Within r2SCAN+rVV10, C2P2Te3 in Pnma is found to have a V/N of 28.6 Å³/atom.
Within r2SCAN meta-GGA, Cu2CaO3 in Pmmn (-0.5% biaxial strain in the (001) plane) is found to have a V/N of 12.1 Å³/atom.
Within GGA-PBEsol, CrO in P42/mmc (-1.6% biaxial strain in the (001) plane) is found to have a V/N of 10.6 Å³/atom.
Mn2P2O7 in P21/c was studied in PET-OMat-S (machine-learned potential), where its V/N equals 11.9 Å³/atom. In the lab, Mn2P2O7 (C2/m) shows a volume of 11.45 Å³/atom (diffraction).
Within HSE06 hybrid DFT, BaCa4Te3Se2 in Cm (-1.2% biaxial strain in the (010) plane) is found to have a V/N of 31.5 Å³/atom.
Within HSE06 hybrid DFT, ordered Rb0.5Li0.5HBrCl in C2 is found to have a V/N of 26.9 Å³/atom.
Within PET-OMAD-S (machine-learned potential), SbTe in Fm-3m is found to have a V/N of 30.1 Å³/atom.
Within r2SCAN meta-GGA, W2PbSrS8 in I-4 is found to have a V/N of 26.1 Å³/atom.